Simulation summary

Pd4Ni (space group I4/mmm) | DFT-r2SCAN | net moment: 0.46 μB/atom
Mn2W (space group C2/m) | AM05 | net moment: 0.77 μB/atom
Li4IrO4 (space group C2/m) | vdW-DF-C09 (remark: not the ground state) | net moment: 0.33 μB/atom
Rh3NiGa2 (space group P2/m), in the unit cell of Rh3PtGa2 | optPBE-vdW | net moment: 0.06 μB/atom
YCo4Ga (space group F-43m) | DFT-PBEsol | net moment: 0.66 μB/atom; vs observed: YCo4Ga (alloy, P6/mmm): saturation moment per atom 0.7167 μB (4 K, magnetisation to 9 T)
layered perovskite Rb2MnF4 | r2SCAN+rVV10 | net moment: 0.00 μB/atom
Heusler Co2MnGa (space group Fm-3m) | MS-PBEl | net moment: 1.03 μB/atom; vs observed: saturation moment per atom 1.012 μB (L21 full Heusler (Cu2MnAl type), magnetometry)
D03 Fe3Ga (space group Fm-3m), at a pressure of 6 GPa | DFT (LDA) | net moment: 1.32 μB/atom
NiTaO4 (space group F222), in the unit cell of FeTaO4 | N12 | net moment: 0.00 μB/atom
KRuO3 (space group P2_1/m) | PBEsol+SOC | net moment: 0.19 μB/atom
VNiC (space group P-62m) | DFT (LDA) | net moment: 0.00 μB/atom
GeMoO4 (space group I4_1md) | DFT-PBEsol | net moment: 0.26 μB/atom
Mg4Mn4Si3Ge (space group I4mm), +0.5% uniaxial strain along [110] | r2SCAN+rVV10 (remark: not the ground state) | net moment: 0.82 μB/atom
CsLiMnTe2 (space group I-4m2), under biaxial strain of +0.8% in the (001) plane | LAK (remark: not the ground state) | net moment: 1.00 μB/atom
Fe2Ni (space group C2/m) | DFT-r2SCAN | net moment: 2.19 μB/atom
MnPt2Ga (space group P4/mmm) | r2SCAN+rVV10 (remark: not the ground state) | net moment: 1.08 μB/atom
Ba2CrNbS4O2 (space group I4/mmm) | DFT (LDA) (remark: not the ground state) | net moment: 0.28 μB/atom
FeBe3 (space group P4/mmm), [110] axis strained by +1.6%, remaining dimensions unchanged | DFT-r2SCAN (remark: not the ground state) | net moment: 0.00 μB/atom
VSCl (space group C2/m) | r2SCAN+D3(BJ) | net moment: 0.67 μB/atom
LaFeCo2 (space group R-3m) | WC | net moment: 0.93 μB/atom
L12 CrNi3 (space group Pm-3m) | DFT-PBEsol | net moment: 0.54 μB/atom
MnSnBr6 (space group R-3) | DFT-HSE06 | net moment: 0.00 μB/atom
MoWF10 (space group P-1) | DFT-r2SCAN | net moment: 0.17 μB/atom
Fe3GaSi2 (space group P6/mmm), under biaxial strain of -0.8% in the (0001) plane | DFT (LDA) | net moment: 0.00 μB/atom
MnCoNi4 (space group Pmm2), at a pressure of 20 GPa | DFT-r2SCAN | net moment: 1.33 μB/atom
MnGaAl (space group P42/mmc) | HSE12s | net moment: 1.18 μB/atom
Mn2CoGa (space group F-43m), +1.6% biaxial strain in the (111) plane | LAK | net moment: 2.01 μB/atom; vs observed: unstrained Mn2CoGa (F-43m): saturation moment per atom 0.505 μB (polycrystal, SQUID magnetometry at 5 K in 5 T)
TiNbO4 (space group I-4m2), uniaxial strain ∥ [001]: +2% | DFT-PBEsol | net moment: 0.10 μB/atom
Fe2Pt3Co (space group C2/m) | rev-vdW-DF2 | net moment: 1.50 μB/atom
MnPt5 (space group Cmmm), under biaxial strain of -1% in the (010) plane | DFT-PBEsol | net moment: 0.75 μB/atom
TiNi2Pb (space group Fm-3m), in the unit cell of TiNi2Sn | DFT-r2SCAN | net moment: 0.00 μB/atom
Li3InMn4Sn4 (space group I4mm) | DFT-r2SCAN | net moment: 1.31 μB/atom